DFT results

monoclinic SnZnS2 (Cm) by MS-PBEl (remark: doubtful: it includes the strain energy of another functional's geometry) → energy of formation -0.38 eV per atom
IrO2 (Pa-3), Se substituting for O, 1 in 16 by r2SCAN meta-GGA → density of states within about 0.4 eV of the Fermi level 0.564 states/eV per atom
rhombohedral YBiO3 (R-3) by HSE06 hybrid DFT → lattice constant a 6.008 Å, lattice constant c 14.86 Å, density 7.418 g/cm³, mean distance to the nearest neighbour 2.223 Å, shortest distance between two atoms 2.222 Å
(010) orthorhombic MgPd2 surface (Pnma), 8.2 Å thick by HISS (remark: doubtful: it includes the strain energy of another functional's geometry) → surface energy 1.31 J/m²
AlB3N4 (R3m), (11-20) surface, 6.7 Å film by DFT (PBEsol) → surface energy 1.59 J/m²
tetragonal HgGeSb2 (I-42d), Ge-site Al, substituted fraction x = 1/10 by r2SCAN meta-GGA → substitution energy -0.47 eV
rhombohedral yttrium scandate (YScO3) (R-3), neutral vacant Sc site, 40-atom supercell, referenced to the pure elements by r2SCAN+rVV10 (remark: doubtful: it includes the strain energy of another functional's geometry) → defect formation energy 14.44 eV
delafossite silver aluminate (R-3m), Al-site Cr, substituted fraction x = 1/16 by HSE06 hybrid DFT → computed widest gap near the Fermi level 2.675 eV, computed gap between filled and empty levels 2.675 eV, net spin moment of the cell 3 μB, largest spin moment on one atom 2.879 μB [measured: undoped AgAlO2 (R-3m): optical gap 3.6 eV (powder, diffuse reflectance)]
Bi2In2Sb2Te9 (Cm), sheet, 2 layers by r2SCAN+D3(BJ) → computed band gap 0.33 eV
tetragonal NiAu4Zn3 (P4/mmm) by AM05 (remark: doubtful: it includes the strain energy of another functional's geometry) → energy of formation -0.16 eV per atom
monoclinic ordered In0.5Al0.5Se (Cc) by r2SCAN meta-GGA → mean electron mass 0.26 electron masses
(110) cubic CaMgGa2 surface (Fm-3m), 9.8 Å thick by SG4 → work function 3.23 eV
(010) monoclinic FePdSb4 surface (P21/c), 6.4 Å thick by r2SCAN+rVV10 (remark: doubtful: the cells may differ in a second way, such as a distortion that only some of them made, so their differences needn't come from the stated change) → surface energy 0.90 J/m²
MgSnAt4, neutral vacant Sn site in a sheet, supercell of 36 atoms by DFT (PBEsol) → work function 5.39 eV
Cd3ZnO4 (Cmmm), neutral O vacancy (next to 5 Cd and 1 Zn), 32-atom cell by HSE06 hybrid DFT → computed widest gap near the Fermi level 0.574 eV, computed gap between filled and empty levels 0.574 eV [measured: undoped Cd3ZnO4 (alloy, Fm-3m): optical gap 2.8 eV]
(010) monoclinic ordered AlAs0.4Sb0.6 surface (Cm), 6.3 Å thick by DFT (PBEsol) → surface energy 0.70 J/m²